Al6N5P in #157 by HSEsol -> theoretical widest gap near the Fermi level 4.439 eV, theoretical gap between filled and empty levels 4.439 eV
AgSbO3 in #12 by DD-RSH-CAM -> theoretical widest gap near the Fermi level 3.346 eV, theoretical gap between filled and empty levels 3.346 eV; vs experiment: AgSbO3 (phase not stated): band gap 2.58 eV
(11-20)-oriented HfBe2 surface in #191, t_film = 3.8 Å by r2SCAN -> surface energy 2.55 J/m2
(110)-oriented ordered Cd0.75Hg0.25Se surface in #31, t_film = 11.3 Å by HSE06 -> mean distance to the nearest neighbour 2.603 Å, distance between the film's outermost nuclei 10.75 Å, shortest distance between two atoms 2.540 Å
(110)-oriented Cu3PdPt2 surface in #123, t_film = 7.7 Å by EAM (force field) -> surface energy 2.17 J/m2
Ni3Si in #221, Ir substitutional on Si (Ir(Si)), on 1 of 8 sublattice sites by r2SCAN+SOC -> density of states within about 0.4 eV of the Fermi level 0.834 states/eV per atom
(001)-oriented BiIrP surface in #14, t_film = 11.7 Å by mBEEF (remark: doubtful: it includes the strain energy of another functional's geometry) -> surface energy 1.17 J/m2
Bi2O2BrI in #99, two-dimensional (2D) nanosheet, layer count 1 by rVV10 (remark: doubtful) -> ionization energy 6.54 eV
(010)-oriented HgCu2GeS3Te surface in #8, t_film = 11.9 Å by rev-vdW-DF2 (remark: doubtful: it includes the strain energy of another functional's geometry) -> surface energy 0.49 J/m2
LaYAu4, (101) film, about 10 Å thick, with Cu for the outermost Au by HSEsol+SOC -> density of states within about 0.2 eV of the Fermi level 0.503 states/eV per atom
TlScK2I6 in #146, neutral antisite Tl on the I sublattice (Tl(I)) (site 1 of 2), supercell size: 30 atoms by r2SCAN -> net spin moment of the cell 0.000 μB, largest spin moment on one atom 0.237 μB
Ag3AsO4 in #218, Hg substitutional on Ag (Hg(Ag)), 16.7% Hg doping by rev-vdW-DF2 -> density of states within about 0.4 eV of the Fermi level 0.116 states/eV per atom
xifengite (Fe5Si3), Cu substitutional on Si (Cu(Si)), on 1 of 12 sublattice sites by MS-PBEl -> density of states within about 0.4 eV of the Fermi level 0.563 states/eV per atom, spin polarisation near the Fermi level -44.14 %, net spin moment of the cell 38.06 μB, largest spin moment on one atom 2.719 μB
Ga4NP2As in #8, Te substitutional on P (Te(P)) (site 2 of 4), on 1 of 12 sublattice sites by r2SCAN -> lattice constant a 6.533 Å, lattice constant b 3.770 Å, lattice constant c 24.72 Å, mean distance from the doped site to its 4 nearest neighbours 2.632 Å, change in volume per atom 2.289 %
Ru2CsAs2 in #139, neutral O interstitial defect (O(i)), supercell size: 25 atoms by N12 -> density of states within about 0.4 eV of the Fermi level 0.688 states/eV per atom
ordered CdSe0.2Te0.8 in #119, P substitutional on Te (P(Te)) (site 2 of 2), on 1 of 12 sublattice sites by r2SCAN -> theoretical widest gap near the Fermi level 1.054 eV, theoretical gap between filled and empty levels 0.000 eV; vs experiment: undoped CdSe0.2Te0.8 (alloy, F-43m): band gap 1.43 eV (photoluminescence)